Formula; Space group; Theory; Remark; Result; lab value
rhombohedral Zr₂Fe₂Co₁₅; R-3m, No. 166; r2SCAN; -; "magnetization 1.47 T; electron spin polarisation at ε_F -51 %"; -
rhombohedral Ba₃CaY₃Te₈; R-3m, No. 166; r2SCAN+rVV10; -; "ε_2^inter(0.5 eV) 0.57; ε_2^inter(0.75 eV) 0.12; ε_2^inter(1 eV) 1.1; ε_2^inter(1.25 eV) 0.33; ε_2^inter(1.5 eV) 0.13; ε_2^inter(2 eV) 0.46"; -
monoclinic Ba₂HfF₈; Cm, No. 8; r2SCAN+SOC; -; "SOC-induced valence-band spin splitting 3 meV; conduction-electron spin splitting 3 meV"; -
orthorhombic Ca₅Ga₂N₄; Cmce, No. 64; r2SCAN; -; bulk modulus B 75 GPa; -
trigonal K₃ThU₂O₉; P3m1, No. 156; r2SCAN+U; -; "energy separation to the next valence band of the same spin 1.02 eV; energy spacing ΔE between the α- and β-spin valence-band tops 0.96 eV"; -
Pr2(C2O4)3·6H2O; P-1; r2SCAN+rVV10 shifted to the HSE06 gap; -; "RI (long-wavelength limit) 1.61; electronic part of the relative permittivity (ε_el) 2.58; real refractive index (589 nm) 1.62; Δn(λ → ∞) 0.049; birefringence (λ = 589 nm) 0.050; reciprocal dispersive power 53"; -
triclinic Na₂PdIBr₆; P1, No. 1; r2SCAN+rVV10; -; "electron m* at 4° relative to [101] 2.7 m₀; electron m* at 25° relative to [011] 6.3 m₀; electron m* at 23° relative to [11−1] 12 m₀"; -
triclinic Gd₁₀C₄Cl₁₇; P-1, No. 2; r2SCAN+rVV10; -; "⟨V_Bader⟩(Gd) 17.0 Å^3; ⟨V_Bader⟩(C) 14.2 Å^3; ⟨V_Bader⟩(Cl) 31.9 Å^3"; -
PdC10N2H10Cl4; C2/m; r2SCAN+rVV10; -; "average N Bader charge -1.36 e; average H Bader charge 0.22 e; average Pd Bader charge 0.65 e; average C Bader charge 0.22 e; average Cl Bader charge -0.57 e"; -
LaCu2Zn; R-3m; r2SCAN; -; "11 component of the elastic stiffness tensor in Voigt notation 139 GPa; 12 component of the elastic stiffness tensor in Voigt notation 66.3 GPa; 13 component of the elastic stiffness tensor in Voigt notation 48.0 GPa; 33 component of the elastic stiffness tensor in Voigt notation 101 GPa; 44 component of the elastic stiffness tensor in Voigt notation 22.4 GPa; 14 component of the elastic stiffness tensor in Voigt notation 2.7 GPa"; -
trigonal AmSiBO₅; P3₁, No. 144; r2SCAN shifted to the HSE06 gap; -; "RI (long-wavelength limit) 1.78; electronic part of the relative permittivity (ε_el) 3.17; real refractive index (589 nm) 1.81; Δn(λ → ∞) 0.015; birefringence (λ = 589 nm) 0.020; reciprocal dispersive power 37"; -
monoclinic Ba₂Pd₆Bi; C2/m, No. 12; r2SCAN; -; "Ba 5d PDOS at E_F (states/eV/Ba atom) 0.34; Pd 4d PDOS at E_F (states/eV/Pd atom) 0.43; Bi 6s PDOS at E_F (states/eV/Bi atom) 0.070; Bi 6p PDOS at E_F (states/eV/Bi atom) 1.08"; -
trigonal KTiIO₆; P312, No. 149; r2SCAN; -; "electron occupation of the 2p subshell per oxygen atom 4.9; centre of gravity of the occupied O 2p states with respect to the top of the valence band -1.90 eV"; -
monoclinic Tl₃Cr₂PuSe₆; C2/m, No. 12; r2SCAN+rVV10; -; "magnetic moment on the chromium atom 3.01 μB; magnetic moment on the plutonium atom 4.78 μB"; -
monoclinic Tl₂Dy₂NpS₆; C2/m, No. 12; r2SCAN+rVV10; 4f levels left out; "E_above_hull 26 meV/atom; D_calc 6.31 g/cm³; M_tot (excl. 4f) 0.00 μB per formula unit; heat of formation with spin-orbit effects included -1.715 eV per atom"; -
rhombohedral CaSc₂Ni₉; R-3m, No. 166; r2SCAN; -; "unsigned quadrupole coupling constant (QCC) of Sc 4.53 MHz; maximum scandium nuclear quadrupole resonance (NQR) frequency 0.970 MHz"; -
tetragonal ordered MgSe₀.₂S₀.₈; I4/mmm, No. 139; r2SCAN; -; formation enthalpy -1.6 eV per atom; -
monoclinic La₄IrPt₂; C2/m, No. 12; r2SCAN; -; "optical absorption per unit volume of a small spherical particle in water between 400 and 700 nm 17 μm²/μm³; optical absorption per unit volume of a small spherical particle in water between 700 and 1350 nm 6.8 μm²/μm³"; -
SrCaSb4; Pm; r2SCAN+rVV10; -; density of states at the Fermi energy including spin-orbit interaction 0.13 per eV per atom; -
monoclinic Ca₃Ga₂N₄; C2/c, No. 15; r2SCAN; -; "effective hole mass along a direction tilted 4° from the c axis 0.39 m₀; valence-band hole effective mass at an angle of 4° to the reciprocal axis a* 1.6 m₀; hole effective mass along b 1.9 m₀"; -
orthorhombic BaGdAuSe₃; Cmcm, No. 63; r2SCAN+rVV10; -; average volume per atom 27 Å³/atom; volume = 26.25 Å³/atom (diffraction)
hexagonal NaCm₃SiS₇; P6₃, No. 173; r2SCAN; -; Cm-site μ_spin magnitude (incl. SO coupling) 6.57 μB; -
KGa; Pnma; r2SCAN; -; "nearest-neighbour spacing d(Ga–Ga) 2.40 angstrom; shortest K–Ga bond length 3.54 angstrom"; -
tetragonal TaRh₅Al₄; P4/mmm, No. 123; r2SCAN; -; "free-carrier plasma frequency 4.59 eV; rms band velocity at the Fermi level 6.67 ×10⁵ m/s; ρ_0λ product 17.1 ×10⁻¹⁶ Ω m²; minimum plasma energy ħω_p 4.37 eV; maximum plasma frequency 4.69 eV; electrical resistivity times electron mean free path (ρ·λ) for transport along the best axis 16.2 ×10⁻¹⁶ Ω m²"; -